First-principles data

ordered Ge0.7Si0.3 [R3m, No. 160]
functional: GGA-PBE
atomic volume: 22.7 A^3/atom

TiSiO4 [F-43m, No. 216]
functional: WC
lowest optical phonon frequency at Γ (imaginary shown as negative): 16.85 cm⁻¹

HgGeBi2 [P3m1, No. 156], cell parameters taken from HgSiBi2
functional: PW91
density of electronic states g(E) within roughly 0.2 eV on either side of the Fermi level: 0.494 states/eV per atom
mean magnitude of the group velocity on the Fermi surface: 4.673 10⁵ m/s

RuBiO3 [Pm-3m, No. 221]
functional: PW91
net magnetization: 0.19 μB/atom

K2SbNbO6 [P4/mmm, No. 123]
functional: HSEsol
calculated lowest direct band-gap energy E_dir: 2.757 eV

GaLuO3 [R-3, No. 148]
functional: GGA-PBE
remark: doubtful: it includes the strain energy of another functional's geometry
formation energy per atom: -2.57 eV per atom

Al2BN3 [P6_3mc, No. 186]
functional: r²SCAN
CBM effective mass: 0.49 m_0

FeCoPtNi [Pmmm, No. 47], (001) biaxial strain, ε_∥ = +1.6%, ε_⊥ = 0
functional: GGA-PBE
net magnetization: 1.41 μB/atom
measured: unstrained Fe0.25Co0.25Ni0.25Pt0.25 (alloy, Fm-3m): saturation moment per atom = 1.456 μB (50 K, isothermal magnetization curve)

Na2TaNbO6 [R3]
functional: PET-OMat-S (machine-learned potential)
lowest optical phonon frequency at Γ (imaginary shown as negative): 132.4 cm⁻¹

ZnSnO3 [R32]
functional: LDA+U
calculated lowest direct band-gap energy E_dir: 1.702 eV
measured: ZnSnO3 (R-3): band gap = 3.7 eV (powder, optical absorption)

rock salt AgCl, uniaxial strain ∥ [001]: -1.6%
functional: GGA-PBE
mass density: 5.415 g/cm3
average nearest-neighbor distance: 2.758 angstrom
shortest Ag–X distance (X in the first shell): 2.758 angstrom
longest Ag bond length in the first coordination shell: 2.823 angstrom
mean ε_trans: 0.707 %
measured: unstrained AgCl (cerargyrite, NaCl type, Fm-3m): density = 5.5 g/cm³

Si6Ge5Sn [P3m1, No. 156], uniaxial strain ∥ [0001]: -1%
functional: GGA-PBEsol
density of electronic states g(E) within roughly 0.4 eV on either side of the Fermi level: 0.078 states/eV per atom
strain energy per atom: 1.040 meV atom⁻¹
uniaxial stress (+ tensile, − compressive): -1.487 GPa